Computed values

Calculations on N (P4_2/mnm) with PBEsol+D3(BJ) (remark: without LO-TO splitting) yield a top optical phonon of 2439 cm-1. In experiments on N2 (Pa-3), the highest zone-centre phonon is 2328 cm⁻¹ (Raman).

With PET-OMat-S (machine-learned potential), we obtain for LaEr2In3 (P4/mmm) a lowest optical phonon at the zone centre (negative if imaginary) of 57.26 cm⁻¹.

With r2SCAN, we obtain for Mg2Cd2Zn2Se3S3 (P1) a static permittivity of 8.3.

With BLYP+D3(BJ), we obtain for CClF3 (Cmc2_1) a volume of 15.3 Å³/atom.

With LDA, we obtain for RbCsS (P4/nmm) (remark: doubtful: it includes the strain energy of another functional's geometry) an energy of formation of -1.05 eV/atom.

With r2SCAN, we obtain for TaNb3V4Al4 (Pmm2) (biaxial ε∥ = +0.5%, (001) plane) (remark: without LO-TO splitting) a top optical phonon of 514 cm-1.

With HSE12s, we obtain for NbMn4Pb (F-43m) a net moment of 2.43 μB/atom.

With HSE06, we obtain for Be2HgZnSe4 (Cm) (shear strain of +5.4% between the [100] and [010] directions) a calculated band gap of 2.05 eV.